First-principles data

At the PBEsol level, CaZr4O8 [R-3m] shows a DOS within ~0.4 eV of E_F of 0.320 states/eV per atom.
At the MACE-MPA-0+D3(BJ) (machine-learned potential) level, Se₅S [C2] (remark: doubtful: it relaxed to a cell whose proportions differ from the given one's by over 8%) shows a lowest zone-centre optic mode frequency (negative when imaginary) of 36.93 cm^-1.
At the PBEsol level, KPb₂PCl₂ [P6̄m2] shows an E_form of -0.90 eV atom⁻¹.
At the PET-OMat-S (machine-learned potential) level, ordered Ta₀.₅Nb₀.₅Ru₃ [P4/mmm] (uniaxial [100] strain of +0.75%) shows an energy relative to the unstrained structure of 0.487 meV atom⁻¹ and a uniaxial tensile stress (negative in compression) of 1.432 GPa.
According to vdW-DF2, Li₂PdIn [F4̄3m] (at the lattice parameters of Li₂PdAl) has a DOS(E_F) of 0.361 states/eV per atom and a Fermi velocity averaged over the Fermi surface of 9.001 10⁵ m/s.
At the TASK level, RbLiTa2O6 [Fm-3m] (at 7.5 GPa) shows a calculated E_gap of 3.30 eV.
According to PBEsol, CrW₂CN₂ [Imm2] (remark: not the ground state) has a magnetic moment per atom of 0.41 μB/atom.
According to PBEsol, PbSi5C3Ge3 [P3m1] has a DOS within ~0.4 eV of E_F of 0.118 states/eV per atom.
According to PBEsol, Ti₄Cu₅Ni [P4/mmm] (remark: doubtful) has a magnetic moment per atom of 0.28 μB/atom.
At the WC level, Ga₃BSb₄ [R3m] shows a volume per atom of 26.3 Å³/atom.
According to PBE, Heusler LuCu2In [Fm-3m] (+2.25% shear strain between [110] and [001]) has a DOS within ~0.2 eV of E_F of 0.321 states/eV per atom and a Fermi velocity averaged over the Fermi surface of 7.208 10⁵ m/s.
At the LDA level, Ag₂PNS₄ [Cm] shows an E_form of 0.09 eV atom⁻¹.
According to PET-OMat-S (machine-learned potential), ordered Ga₀.₅Al₀.₅N [P3m1] (under biaxial strain of +0.75% in the (0001) plane) has a volume per atom of 11.3 Å³/atom.
According to optB88-vdW, stannite-type Cu₂CdSnTe₄ (under biaxial strain of +2.4% in the (001) plane) has a calculated E_gap of 0.00 eV.
At the HSE06@PBE level, PbCdSe₂ [P3m1] shows a calculated E_gap of 1.54 eV.
According to PET-MAD-S 1.6 (machine-learned potential), ZnI₂O₆ [P2₁] (under biaxial strain of +0.75% in the (001) plane) has an energy relative to the unstrained structure of 0.326 meV atom⁻¹ and an average in-plane normal stress (+ tensile, − compressive) of 0.467 GPa.
At the PBE+U level, BaSr₄V₅O₁₅ [P4/mmm] shows an a of 3.919 Å and a unit cell dimension c of 19.73 Å.
At the PBE level, ordered LiCl₀.₇₅Br₀.₂₅ [Cmmm] (remark: without LO-TO splitting) shows a highest optical phonon frequency at Γ of 396 cm^-1.
At the PBE+U level, GdRu4P12 [Im-3] shows a volume per atom of 15.5 Å³/atom.
At the PET-OMat-S (machine-learned potential) level, TaMnFe [Amm2] shows an E_form of -0.25 eV atom⁻¹.
According to HSE06+D3(BJ)-ATM, ordered Ga₀.₂₅Al₀.₇₅N [Pm] (applied [100]–[010] shear of +1.2%) has a calculated E_gap of 4.89 eV. Measurements on Ga0.25Al0.75N (alloy, P63mc) find a band gap of 5.2 eV (film, doped, 295 K, photoluminescence).
According to PBEsol, LaNbO₄ [P4̄m2] has a calculated E_gap of 1.33 eV. Measurements on LaNbO4 (C2/c) find an optical gap of 4.35 eV (from a fit that allows for excitons, at an unstated temperature, by diffuse reflectance, on a powder).
According to PBE, LiMgIn₂ [F4̄3m] (at 6 GPa) has a DOS within ~0.2 eV of E_F of 0.458 states/eV per atom and a Fermi velocity averaged over the Fermi surface of 8.989 10⁵ m/s.
At the PBEsol level, LuVIn [Fmm2] (under biaxial strain of +1.5% in the (010) plane) shows a DOS within ~0.4 eV of E_F of 0.712 states/eV per atom, a largest local magnetic moment (spin contribution) of 2.131 μB, an energy relative to the unstrained structure of 4.759 meV atom⁻¹ and an average in-plane normal stress (+ tensile, − compressive) of 2.298 GPa.
According to LDA, CoRuPt₂Ni₄ [Pmmm] (remark: doubtful) has a DOS within ~0.2 eV of E_F of 1.486 states/eV per atom.
At the PBE+U level, BaFeMn₂O₆ [C2/m] shows a largest local magnetic moment (spin contribution) of 4.290 μB.
At the SevenNet-0 (machine-learned potential) level, PtZnSb₂ [P3̄m1] shows an E_form of -0.33 eV atom⁻¹.
According to HSE06@PBE, GeSi2N4 [Pm] (-1.6% biaxial strain in the (100) plane) has a calculated E_gap of 5.07 eV.
According to PBEsol, ordered PtGe₀.₅Si₀.₅ [Pmc2₁] (applied [001]–[100] shear of +2.25%) has a DOS within ~0.2 eV of E_F of 0.234 states/eV per atom, an energy relative to the unstrained structure of 1.467 meV atom⁻¹ and a shearing stress of 1.344 GPa.
According to PBEsol, GaAl2N3 [C222] (at 2.5 GPa) has a volume per atom of 10.6 Å³/atom.
According to PBEsol, a free-standing 2D crystal of BiSb₃S₆ has an electron affinity χ of 5.21 eV.
At the PBE+U level, GdCo₉As₂ [I4₁/amd] shows a magnetic moment per atom of 0.19 μB/atom.